## wurtzite Si0.5Ge0.5 [#186], (10-10) slab, d_slab = 13.6 Å, hydrogen termination
r2SCAN results
valence band maximum below the vacuum level: 4.4 eV

## Cd2SnO4 [Pbam], (010) surface, 14.9 Å film
PBE results
valence band maximum below the vacuum level: 5.8 eV

## ordered ScSbSe2Te0.75S0.25, 2D sheet
LDA results
remark: doubtful
valence band maximum below the vacuum level: 4.9 eV

## PtS2 [#164], 2D sheet, 2L
LDA results
valence band maximum below the vacuum level: 5.7 eV

## CuPt-ordered AlGaAs2 [R3m], (11-20) surface, 10.0 Å film
PBEsol results
valence band maximum below the vacuum level: 5.2 eV

## 3R-MoSe2, 2D sheet, 3L
LDA results
remark: doubtful
valence band maximum below the vacuum level: 5.3 eV

## ordered Ga0.5Al0.5As0.75Sb0.25 [#160], (11-20) slab, 10.4 Å thick film
HSE06 results
valence band maximum below the vacuum level: 5.4 eV

## ferroelectric LiNbO3 [R3c], (11-20) surface, 7.8 Å film
PBE results
valence band maximum below the vacuum level: 7.2 eV

## O5Ta2 [#65], (010) slab, 6.5 Å thick film
LDA results
valence band maximum below the vacuum level: 5.9 eV

## O6Ta2Zn [#5], (001) slab, 11.7 Å thick film
PBEsol results
valence band maximum below the vacuum level: 6.1 eV

## Ti3SnS8 [P-3m1], sheet, 1 layer
r2SCAN+rVV10 results
valence band maximum below the vacuum level: 6.4 eV

## As2In3P [#44], (100) slab, 4.3 Å thick film
HSE06 results
valence band maximum below the vacuum level: 5.6 eV

## ordered InSe0.75S0.25 [#8], 2D sheet, 2L
HSE06@PBE results
remark: doubtful
valence band maximum below the vacuum level: 6.1 eV

## CuPt-ordered In0.5Ga0.5As [#160], (11-20) slab, 4.2 Å thick film
PBE results
valence band maximum below the vacuum level: 5.2 eV

## ordered In0.5Ga0.5O [#160], 2D sheet, 4L
LDA results
remark: doubtful
valence band maximum below the vacuum level: 5.7 eV

## ordered CsAuBr1.5Cl1.5 [#42], (110) slab, 16.1 Å thick film
vdW-DF2 results
remark: doubtful: the k-mesh, or the interpolation on it, may be too coarse
valence band maximum below the vacuum level: 6.7 eV

## Au2O3 [Fdd2], (010) surface, 6.4 Å film
PBEsol results
valence band maximum below the vacuum level: 6.6 eV

## BaCO3 [#62], (001) slab, 17.7 Å thick film
PBE results
valence band maximum below the vacuum level: 4.1 eV

## ordered Sb2S1.5Se0.5Te, substitutional tin impurity at the antimony site (Sn_Sb) (site 3 of 4) in a sheet, site fraction 1/16
PBEsol results
remark: doubtful
valence band maximum below the vacuum level: 5.0 eV

## ordered In0.5Ga0.25Al0.25Sb [#156], (11-20) slab, 8.9 Å thick film
PBEsol results
valence band maximum below the vacuum level: 4.9 eV

## Mg2Zn2S3Se [P3m1], (11-20) surface, 5.9 Å film
WC results
valence band maximum below the vacuum level: 5.9 eV

## GeN6Si2Zn3 [#157], (10-10) slab, 14.0 Å thick film
r2SCAN+D3(BJ) results
valence band maximum below the vacuum level: 5.1 eV

## As2Ga3N [#156], (11-20) slab, 7.4 Å thick film
LDA results
valence band maximum below the vacuum level: 5.3 eV

## GeSb2Se2Te2 [R3m], sheet, 1 layer
rev-vdW-DF2 results
remark: doubtful
valence band maximum below the vacuum level: 5.3 eV

## MgO3Sn2 [#11], (010) slab, 8.0 Å thick film
LAK results
valence band maximum below the vacuum level: 4.8 eV

## ordered Sn0.25Si0.75 [#12], (100) slab, d_slab = 6.6 Å, hydrogen termination
AM05 results
valence band maximum below the vacuum level: 4.6 eV

## O4RhTa [#109], (110) slab, 4.7 Å thick film
HSE06@PBE results
valence band maximum below the vacuum level: 8.3 eV

## PbSSnTe [#160], (11-20) slab, 8.8 Å thick film
PBE results
valence band maximum below the vacuum level: 4.6 eV

## Cd2Te3Zn [#156], (11-20) slab, 4.6 Å thick film
PBE results
valence band maximum below the vacuum level: 5.4 eV

## MgZn2S3, (010) film, about 12 Å thick ({110} on the underlying cubic axes)
LDA results
valence band maximum below the vacuum level: 6.1 eV

## CdSb [#61], (010) slab, 12.4 Å thick film
r2SCAN results
valence band maximum below the vacuum level: 4.6 eV

## zinc-blende ZnSe [F-43m], (110) surface, 17.9 Å film
HSEsol results
valence band maximum below the vacuum level: 6.4 eV
experiment: ionisation energy 6.82 eV ((110) face)